{"compound": "KFeS2", "space_group": "C2/c, no. 15", "method": "DFT-PBEsol", "ΔH_f [eV/atom]": -0.85}
{"compound": "ScAlO3", "space_group": "C2/m, no. 12", "system": "(001)-plane biaxial strain: +1.6%", "method": "DFT-HSE06", "computed band gap [eV]": 6.19}
{"compound": "TiSi7C8", "space_group": "P3m1, no. 156", "system": "(0001)-plane biaxial strain: -3%", "method": "PET-OMat-S (machine-learned potential)", "mean atomic volume [A^3/atom]": 10.3}
{"compound": "FePd", "space_group": "P63/mmc", "system": "+2% biaxial strain in the (0001) plane, other dimensions held", "method": "DFT-PBEsol", "mean nearest-neighbour distance [Å]": 2.657, "minimum distance from Fe to its nearest neighbors [Å]": 2.657, "largest Fe–ligand distance in the first coordination shell [Å]": 2.727}
{"compound": "low quartz (SiO2)", "system": "(0001)-plane biaxial strain: +2%", "experimental value": "unstrained SiO2 (hexagonal, P3121): band gap 8.9 eV (direct)", "method": "HSE06@PBE", "computed band gap [eV]": 7.56}
{"compound": "hcp Ag", "system": "hexagonal close-packed starting structure", "experimental value": "volume 17.81 Å³/atom (diffraction)", "method": "EAM (force field)", "mean atomic volume [A^3/atom]": 17.2}
{"compound": "InBiS2", "space_group": "P-6m2", "method": "DFT-PBEsol", "density [g/cc]": 5.777, "mean nearest-neighbour distance [Å]": 2.705, "a-axis length [Å]": 3.825, "c-axis length [Å]": 8.798, "⟨d_NN⟩ (Bi site, 6-fold coordination) [Å]": 2.803}
{"compound": "Ni4AuCuSn2", "space_group": "R-3m, no. 166", "method": "PET-OMat-S (machine-learned potential)", "remark": "without LO-TO splitting", "top zone-centre optical mode [cm-1]": 210}
{"compound": "Au3Ag3Sn2", "space_group": "Pm, no. 6", "system": "[001]–[010] shear strain: +4.5%", "method": "DFT-PBEsol", "mean nearest-neighbour distance [Å]": 2.847, "minimum distance from Sn to its nearest neighbors [Å]": 2.880, "largest Sn–ligand distance in the first coordination shell [Å]": 3.140}
{"compound": "W3MoTe8", "space_group": "Pmm2, no. 25", "method": "PBE+D3(BJ)", "mean atomic volume [A^3/atom]": 24.2}
{"compound": "Fe2PtPd", "space_group": "P4/mmm", "system": "spins alternating (001) planes", "method": "PW91", "total magnetic moment per atom [μB per atom]": 0.00}
{"compound": "Al2AsSb", "space_group": "P-4m2, no. 115", "system": "(001)-plane biaxial strain: +2%", "method": "DFT-r2SCAN", "computed smallest direct gap [eV]": 0.986}
{"compound": "Zn2SeTe", "space_group": "Pmc21, no. 26", "method": "DFT-PBE", "density [g/cc]": 5.324, "mean nearest-neighbour distance [Å]": 2.533}
{"compound": "rutile SnO2", "system": "starting from the rutile prototype", "experimental value": "bulk modulus 212.3 GPa (adiabatic)", "method": "MACE-MPA-0 (machine-learned potential)", "bulk elastic modulus [GPa]": 174}
{"compound": "Cd4SSeTe2", "space_group": "P3m1", "system": "P3m1 order with 30% unlike pairs", "method": "WC", "remark": "doubtful: it includes the strain energy of another functional's geometry", "ΔH_f [eV/atom]": -0.44}
{"compound": "CuCoAl2", "space_group": "P4/mmm, no. 123", "method": "revPBE", "average DOS within approximately ±0.2 eV of the Fermi level [states/eV per atom]": 0.520, "average Fermi velocity [10⁵ m/s]": 4.128, "G_Hill [GPa]": 71.72, "Young's modulus (Voigt–Reuss–Hill average) [GPa]": 184.4, "elastic tensor component C11 [GPa]": 204.8, "elastic tensor component C12 [GPa]": 108.7}
{"compound": "Mg3GaAlO6", "space_group": "R3m, no. 160", "system": "uniaxial ε_[0001] = +1.5%, ε_⊥ = 0", "method": "DFT-PBE", "energy difference ΔE with respect to the unstrained lattice [meV atom⁻¹]": 1.896, "σ (uniaxial, tension positive) [GPa]": 3.590}
{"compound": "HfWTi2O8", "space_group": "Pm", "method": "r2SCAN+rVV10", "average DOS within approximately ±0.4 eV of the Fermi level [states/eV per atom]": 0.468}
{"compound": "In5P3As2", "space_group": "I-4m2, no. 119", "system": "[100] axis strained uniaxially by +1%", "method": "MACE-MPA-0 (machine-learned potential)", "mean atomic volume [A^3/atom]": 27.9}
{"compound": "SbAs", "space_group": "R3m, no. 160", "system": "[11-20]–[0001] shear strain: +4.5%", "method": "DFT (LDA)", "remark": "without LO-TO splitting", "top zone-centre optical mode [cm-1]": 177}
{"compound": "SnBrI", "system": "nanosheet, at the lattice parameters of PbBrI", "method": "DFT-r2SCAN", "remark": "doubtful", "hole effective mass (harmonic mean over directions) [mₑ]": 1.818}
{"compound": "NaAuC2N2", "space_group": "R-3", "method": "DFT-r2SCAN", "a-axis length [Å]": 6.476, "c-axis length [Å]": 25.57, "density [g/cc]": 4.378, "mean nearest-neighbour distance [Å]": 1.524, "minimum distance from Na to its nearest neighbors [Å]": 2.472, "largest Na–ligand distance in the first coordination shell [Å]": 2.575}
{"compound": "Mo2Se3Te", "space_group": "Imm2, no. 44", "system": "(010)-plane biaxial strain: +1.5%", "method": "PBE+D3(BJ)", "largest Se–ligand distance in the first coordination shell [Å]": 2.552, "lattice strain Δd/d_0 of the (010) planes [%]": -0.666}
{"compound": "K2MoCl6", "space_group": "Fm-3m, no. 225", "system": "(111)-plane biaxial strain: +2.25%", "method": "HSEsol", "total magnetic moment per atom [μB per atom]": 0.22}
{"compound": "CaMnSSe", "space_group": "R3m", "method": "DFT (LDA)", "remark": "not the ground state; doubtful: it includes the strain energy of another functional's geometry", "ΔH_f [eV/atom]": -1.11}
{"compound": "Al2NP", "space_group": "P3m1, no. 156", "method": "DFT-PBE", "bulk elastic modulus [GPa]": 111}
{"compound": "Mo2TiNbN4", "space_group": "Pmmm, no. 47", "method": "LAK", "remark": "doubtful: it includes the strain energy of another functional's geometry", "ΔH_f [eV/atom]": -0.74}
{"compound": "α-SnO", "space_group": "P4/nmm, no. 129", "method": "DFT (LDA)", "minimum optical phonon frequency ω_min at the Γ point (imaginary modes negative) [cm-1]": 115.9}
{"compound": "Zn6As3BrCl2", "space_group": "P31m, no. 157", "system": "at the lattice parameters of Zn6P3BrCl2", "method": "HSE03", "computed band gap [eV]": 0.00}
{"compound": "K2MgH4", "space_group": "I4/mmm, no. 139", "system": "(001)-plane biaxial strain: +2.4%", "experimental value": "unstrained K2MgH4 (I4/mmm): a = 4.036, c = 13.592 Å (diffraction)", "method": "DFT-PBEsol", "a-axis length [Å]": 4.087, "c-axis length [Å]": 13.25, "density [g/cc]": 1.598, "mean nearest-neighbour distance [Å]": 2.219, "minimum distance from H to its nearest neighbors [Å]": 1.981, "largest H–ligand distance in the first coordination shell [Å]": 2.044}
{"compound": "SrAl2ZrO6", "space_group": "P4/mmm", "system": "at 4 GPa", "method": "DFT-r2SCAN", "hole effective mass (harmonic mean over directions) [mₑ]": 0.801}
{"compound": "AlNbC2", "space_group": "R-3m, no. 166", "method": "DFT-PBE", "mean atomic volume [A^3/atom]": 10.5}